Computed values

compound	space group	system	observed	functional	remark	result
CsRbLi2Te2	P4mm	-	-	DFT-r2SCAN	-	elastic Debye temperature θD 158.0 K
V10CuAu intermetallic	C2/m	sheared by +4.5% between the [010] and [100] axes	-	DFT-r2SCAN	-	⟨dNN⟩ 2.482 Å; smallest first-neighbour distance of gold 2.597 Å; maximum first-shell Au–neighbour separation r_max 3.033 Å
Sc2Al intermetallic	P63/mmc	under biaxial strain of -0.5% in the (10-10) plane	-	DFT-r2SCAN	-	calculated bandgap 0.0 eV
UCuC2	P4/nmm	-	-	DFT-r2SCAN	doubtful	atomic volume 12 Å³ per atom
Ba4Ir4Ga2SiGe	I4mm	-	-	MS-B86bl	doubtful: it includes the strain energy of another functional's geometry	formation enthalpy -0.5 eV per atom
Li2CaAg2As2	R-3m	+1.5% uniaxial strain along [0001]	-	LAK	-	near-Fermi-level density of states (DOS, window half-width ≈ 0.2 eV) 0.057 states/eV per atom
SrRuO3 (SRO)	P21/m	-	-	DFT-PBEsol	without LO-TO splitting	top zone-centre optical mode 726 cm⁻¹
potassium sodium tantalum oxide K2NaTa3O9	P-3m1	under biaxial strain of -0.8% in the (0001) plane	-	DFT-r2SCAN	-	atomic volume 12 Å³ per atom
silver bismuth oxide AgBi3O6	P2/m	-	-	DFT-r2SCAN	-	average distance from the Ag site to its 4 nearest neighbors 2.004 Å
potassium tungsten oxide K4WO5	I4	-	-	revTPSS	-	me* 0.71 m0
zinc-blende ZnS	-	-	band gap 3.7 eV (zincblende, 300 K)	DFT-r2SCAN	-	calculated bandgap 2.7 eV
TaSn4S6Se4	P3m1	-	-	DFT (LDA)	doubtful: it includes the strain energy of another functional's geometry	formation enthalpy -0.5 eV per atom
manganese chromium titanium selenide MnCr2TiSe6	R3	-	-	PET-OMat-S (machine-learned potential)	without LO-TO splitting	top zone-centre optical mode 251 cm⁻¹
BaZrO3 (barium zirconate)	I4/mcm	-	BaZrO3 (Pm-3m): Debye temperature 544 K (from elastic constants, ultrasonic pulse echo)	DFT-r2SCAN	doubtful: two programs disagree under PBEsol	elastic Debye temperature θD 528.9 K
InTaO4 (indium tantalate)	Cmcm	-	-	M06-SX	-	calculated bandgap 5.2 eV
AlNbO4 (aluminum niobate)	P21212	under biaxial strain of +0.5% in the (100) plane	-	DFT-HSE06	-	calculated bandgap 3.8 eV
Ru2AgNiAl4 intermetallic	P4mm	-	-	DFT-r2SCAN	-	atomic volume 14 Å³ per atom
NiRuCu3	Imm2	+3.38% shear strain between [010] and [100]	-	SCAN+rVV10	-	near-Fermi-level density of states (DOS, window half-width ≈ 0.2 eV) 0.870 states/eV per atom
Ir3Co4 intermetallic	Immm	at 6 gigapascals	-	BEEF-vdW	doubtful	atomic volume 12 Å³ per atom
TaPt2 intermetallic	Fd-3m	-	-	DFT (LDA)	-	near-Fermi-level density of states (DOS, window half-width ≈ 0.2 eV) 0.980 states/eV per atom
In2CoNiSn2 intermetallic	R3m	under biaxial strain of -0.8% in the (11-20) plane	-	DFT (LDA)	-	near-Fermi-level density of states (DOS, window half-width ≈ 0.2 eV) 0.559 states/eV per atom; ΔE vs. the undeformed cell 1.234 meV atom⁻¹; mean in-plane normal stress in the tension-positive convention -1.462 GPa
ScTiCu4In2 intermetallic	I4mm	-	-	DFT-r2SCAN	-	crystal density 7.474 g cm⁻³; ⟨dNN⟩ 2.670 Å; lattice parameter a 6.406 Å; c-axis lattice parameter 12.49 Å
CrNi	P4/mmm	-	-	PET-OMat-S (machine-learned potential)	-	formation enthalpy 0.0 eV per atom
NaInO2 (sodium indate)	R-3m	uniaxial strain ∥ [1-100]: -1.6%	unstrained NaInO2 (R-3m): band gap 3.85 eV (powder, diffuse reflectance)	DFT-PBEsol	-	calculated bandgap 2.0 eV
C22H18O2	P-1	at 4 GPa	-	HSE06+D3(BJ)	-	calculated Eg (direct) 2.940 eV
MnFePd2Ni4 intermetallic	P4/mmm	under biaxial strain of -0.5% in the (001) plane	-	DFT-PBEsol	-	near-Fermi-level density of states (DOS, window half-width ≈ 0.2 eV) 0.698 states/eV per atom; spin polarization near the Fermi level -40.04 %; largest atomic spin magnetic moment 3.407 μ_B; ΔE vs. the undeformed cell 0.617 meV atom⁻¹; mean in-plane normal stress in the tension-positive convention -1.313 GPa
yttrium molybdenum oxide Y3MoO6	R-3	under biaxial strain of +1% in the (10-10) plane	-	DFT-PBEsol	doubtful: a missing or small moment may come from starting with too little spin, or none	atomic volume 13 Å³ per atom
CrTiSiC3	P3m1	using the WTiSiC3 cell parameters	-	DFT-r2SCAN	-	second-order elastic constant C13 70.65 GPa; second-order elastic constant C33 288.3 GPa; second-order elastic constant C44 14.51 GPa; largest atomic spin magnetic moment 1.971 μ_B; Hill-averaged Poisson ratio 0.351
sodium scandium sulfide NaScS2	R-3m	ε = +3% along [11-20], all other strain components zero	-	optPBE-vdW	-	ΔE vs. the undeformed cell 5.999 meV atom⁻¹; uniaxial normal stress (compression negative) 3.303 GPa
GaBr2I	C2/m	at 2 gigapascals	-	DFT-r2SCAN	-	calculated bandgap 3.1 eV
Ge2SeTe	Cm	+3% biaxial strain in the (001) plane	-	DFT-HSE06	-	lattice parameter a 7.769 Å; unit-cell edge length b 4.180 Å; c-axis lattice parameter 6.876 Å; crystal density 5.549 g cm⁻³; ⟨dNN⟩ 2.656 Å; smallest first-neighbour distance of selenium 2.579 Å
UGeSe	I4/mmm	+0.5% uniaxial strain along [001]	-	DFT (LDA)	-	net magnetic moment μ 0.6 Bohr magnetons per atom